PBE gives a 2D form of ReVS4 (+1.5% uniaxial strain along a shortest lattice vector) a unit-cell parameter a of 3.174 Å, a b-axis lattice constant of 5.415 Å, a mean nearest-neighbour (NN) spacing of 2.360 Å, a height difference Δz between the highest and lowest atoms of 3.047 Å, a shortest bond length from S to its first coordination sphere of 2.350 Å and a distance from S to its farthest first-shell neighbor of 2.390 Å.

PBEsol predicts that Cd3MgS2Se2 (space group Amm2) has a unit-cell parameter a of 4.186 Å, a b-axis lattice constant of 8.352 Å, a lattice constant c of 11.78 Å, a crystallographic density Dx of 4.705 g/cc, a mean nearest-neighbour (NN) spacing of 2.522 Å and a shortest bond length from Se to its first coordination sphere of 2.570 Å.

PBE gives Ni3Ho2Ge5 (space group Ibam) a unit-cell parameter a of 9.748 Å, a b-axis lattice constant of 11.55 Å and a lattice constant c of 5.878 Å.

PBE gives Bi2AlGa (space group P-4m2) a unit-cell parameter a of 4.566 Å, a lattice constant c of 6.421 Å, a crystallographic density Dx of 6.383 g/cc, a mean nearest-neighbour (NN) spacing of 2.790 Å, a shortest bond length from Al to its first coordination sphere of 2.789 Å and a distance from Al to its farthest first-shell neighbor of 2.789 Å.

Experiment gives CaCO3 (Ama2) a = 8.491, b = 6.391, c = 4.503 Å (diffraction, on the paper's own axes). Experiment gives CaCO3 (calcite, R-3c) a density of 2.71 g/cm³ (298 K). PBE gives vaterite calcium carbonate (Ama2 model) a unit-cell parameter a of 8.527 Å, a b-axis lattice constant of 6.547 Å, a lattice constant c of 4.602 Å, a crystallographic density Dx of 2.587 g/cc, a mean nearest-neighbour (NN) spacing of 1.512 Å and a shortest bond length from O to its first coordination sphere of 1.295 Å.

PBE predicts that CrW4 (space group R-3m) (-3% biaxial strain in the (11-20) plane) has a unit-cell parameter a of 4.358 Å, a lattice constant c of 13.13 Å, a crystallographic density Dx of 17.69 g/cc, a mean nearest-neighbour (NN) spacing of 2.610 Å, a shortest bond length from Cr to its first coordination sphere of 2.607 Å and a distance from Cr to its farthest first-shell neighbor of 2.729 Å.

PBE+D3(BJ) predicts that 3R-MoSSe (space group R3m) (-1% biaxial strain in the (0001) plane) has a unit-cell parameter a of 3.184 Å, a lattice constant c of 18.51 Å, a crystallographic density Dx of 6.343 g/cc, a mean nearest-neighbour (NN) spacing of 2.437 Å, a shortest bond length from Mo to its first coordination sphere of 2.396 Å and a distance from Mo to its farthest first-shell neighbor of 2.519 Å.

In the lab, Sb2SeTe2 (R-3m) shows a = 4.188, c = 29.937 Å (tetradymite type). PBE+D3(BJ) gives tetradymite-type Sb2SeTe2 a unit-cell parameter a of 4.188 Å, a lattice constant c of 29.31 Å, a crystallographic density Dx of 6.465 g/cc, a mean nearest-neighbour (NN) spacing of 2.987 Å, a shortest bond length from Se to its first coordination sphere of 2.994 Å and a distance from Se to its farthest first-shell neighbor of 2.994 Å.